| compound | symmetry | system | lab value | method | remark | highest Γ-point phonon frequency [1/cm] |
|---|---|---|---|---|---|---|
| 2H-YCuO$_2$ | P6$_3$/mmc | at 2.5 GPa | - | DFT (r2SCAN) | without LO-TO splitting | 754 |
| MgPt$_2$Al | I4/mmm | - | - | hybrid DFT (HSE06) | without LO-TO splitting | 352 |
| famatinite Cu$_3$SbS$_4$ | I$\bar{4}$2m | uniaxial strain ε = +1% along [100] | Cu3SbS4 (I-42m): highest zone-centre phonon = 344 cm⁻¹ (film, Raman) | DFT (r2SCAN) | without LO-TO splitting | 315 |
| K$_3$GaP$_2$O$_8$ | C2/m | - | - | DFT (r2SCAN) | without LO-TO splitting | 1138 |